DFT results

With DFT-r2SCAN, we obtain for Bi(As) (next to 4 Y and 2 Zr) in Y3ZrAs4 (space group Cmmm) (1 out of 16) a lattice constant a of 8.152 Å, a lattice constant b of 11.49 Å, a lattice constant c of 4.058 Å, a mean distance from the doped site to its 6 nearest neighbours of 3.000 Å and a change in volume per atom of 1.755 %. With TM, we obtain for vanadium at a substitutional site in iron (space group Fm-3m) (1 out of 27) (remark: doubtful) a density of states within about 0.4 eV of the Fermi level of 1.238 states/eV per atom, a spin polarisation near the Fermi level of 14.78 % and a largest spin moment on one atom of 1.314 μB. With DFT-PBEsol, we obtain for neutral antisite vanadium on the selenium sublattice in V5Se2S2 (space group C2/m) (27-atom supercell) a density of states within about 0.4 eV of the Fermi level of 0.703 states/eV per atom. Calculations on Co(Ni) (site 1 of 4) in IrPt4Ni7 (space group P-3m1) (14.3% Co doping) with DFT-HSE06 (remark: doubtful: the cell isn't fully relaxed) yield a density of states within about 0.4 eV of the Fermi level of 0.430 states/eV per atom, a spin polarisation near the Fermi level of -25.64 %, a net spin moment of the cell of 10.1 μB and a largest spin moment on one atom of 2.265 μB. With PBEsol+DMFT, we obtain for Zr3FeAl3Si2 (space group P-62m) a calculated band gap of 0.00 eV. With rVV10, we obtain for a sheet of TlNbOBr4 (space group C2) (1 layer) a hole mass (harmonic mean over directions) of 0.619 m_e. With DFT-HSE06, we obtain for a neutral Zr vacancy (next to 5 Ni, 7 V and 4 Zr) in ZrVNi (space group Amm2) (36-atom cell) a density of states within about 0.4 eV of the Fermi level of 0.798 states/eV per atom. Calculations on Ga3Al2P3Sb2 (space group R3m) with DFT-PBEsol yield a density of states within about 0.4 eV of the Fermi level of 0.054 states/eV per atom. With MACE-MPA-0 (machine-learned potential), we obtain for nickel digermanide (space group Fm-3m) a longitudinal speed of sound in a polycrystal of 4.781 km/s, a transverse speed of sound in a polycrystal of 2.233 km/s and an elastic Debye temperature of 296.2 K. With DFT-HSE06, we obtain for Ag(Cd) (site 1 of 4) in Cd4Zn3Te7 (space group R3m) (1 out of 12) a substitution energy of 1.53 eV. With DFT-PBEsol, we obtain for Sn3SiGe (space group Imma) a formation energy of 0.10 eV/atom. Calculations on Cs2NiPdC4N4Br2 (space group I4/mmm) with DFT-PBEsol yield a net magnetic moment of 0.14 μB/atom. Calculations on ordered Sn0.25Ge0.75Te (space group Amm2) with revTPSS (remark: doubtful: it includes the strain energy of another functional's geometry) yield an energy of mixing from GeTe and SnTe in the I4/mmm structure of 9.434 meV/atom. Calculations on the (110) surface of LaYGa2 (space group P4/mmm) (10.2 Å film) with DFT-HSE06 yield a work function of 3.09 eV. With HSE12s, we obtain for the (110) surface of Sc5ZrIn4 (space group P4/mmm) (4.6 Å film) a density of states within about 0.2 eV of the Fermi level of 0.804 states/eV per atom. With PET-OMat-S (machine-learned potential), we obtain for Mo(Zr) (next to 12 Cr, 3 Ta and 1 Zr) in Zr3TaCr8 (space group Cm) (1 out of 9) a substitution energy of 0.36 eV. With DFT-r2SCAN, we obtain for Ge substituting for Si in SrAl3Si (space group I4mm) (1 in 5) a lattice constant a of 4.457 Å, a lattice constant c of 10.72 Å, a mean distance from the doped site to its 5 nearest neighbours of 2.652 Å and a change in volume per atom of 0.476 %. Calculations on YRhGa (space group Pnma) with DFT-r2SCAN yield a lattice constant a of 6.798 Å, a lattice constant b of 4.316 Å, a lattice constant c of 7.701 Å, a density of 7.688 g/cm³, a mean distance to the nearest neighbour of 2.680 Å and a shortest distance between two atoms of 2.597 Å. With DFT (LDA), we obtain for v(Al)^× in Y3CuAl3Ge2 (space group P31m) (27-atom cell, chemical potentials of the pure elements) (remark: doubtful: it includes the strain energy of another functional's geometry) a formation energy of 1.79 eV. Calculations on Li substituting for Pt in Pt2CuAl (space group P4/mmm) (1 in 16) with r2SCAN+SOC yield a density of states within about 0.4 eV of the Fermi level of 0.214 states/eV per atom. With DFT-PBEsol, we obtain for the (001) surface plane of Ba2CoN2 (space group I4/mmm) (19.0 Å thick film) a density of states within about 0.2 eV of the Fermi level of 0.563 states/eV per atom, a spin polarisation near the Fermi level of 87.16 %, a largest spin moment on one atom of 0.805 μB, a magnetocrystalline anisotropy (positive for an easy axis) of 0.017 meV/atom and an orbital moment of the most magnetic element of -0.006 μB. With sX-LDA, we obtain for Ni(Al) in LiCd2AlSe4 (space group I-4) (1 out of 5) (remark: doubtful: the run may have ended in a false, metastable or unconverged electronic or spin state) a calculated widest gap near the Fermi level of 1.845 eV, a calculated gap between filled and empty levels of 0.228 eV and a largest spin moment on one atom of 1.806 μB. Calculations on TiIrGe (space group P-6m2) with r2SCAN+SOC yield a density of states within about 0.2 eV of the Fermi level of 0.644 states/eV per atom and a mean Fermi velocity of 4.262 10⁵ m/s. With SevenNet-l3i5 (machine-learned potential), we obtain for B2 zirconium cobalt (space group Pm-3m) (remark: not the ground state) a formation energy of -0.30 eV/atom. Experimentally, it has a formation enthalpy of -71.6 kJ/mol (298 K, direct synthesis calorimetry).